DFT results

alpha-PbO2-type germanium oxide (space group Pbcn), shear strain of +4.5% between the [010] and [100] directions | r²SCAN+D3(BJ)-ATM (remark: without LO-TO splitting) | ω$_{max}$(Γ) 836 cm-1; vs measured: unstrained GeO2 (rutile, P42/mnm): highest zone-centre phonon 870 cm⁻¹ (single crystal, nonpolarized backscattering Raman)
cadmium monoxide (CdO) (space group R3m) | r2SCAN (remark: without LO-TO splitting) | ω$_{max}$(Γ) 461 cm-1; vs measured: CdO (rocksalt, Fm-3m): highest zone-centre phonon 262 cm⁻¹ (infrared measurements)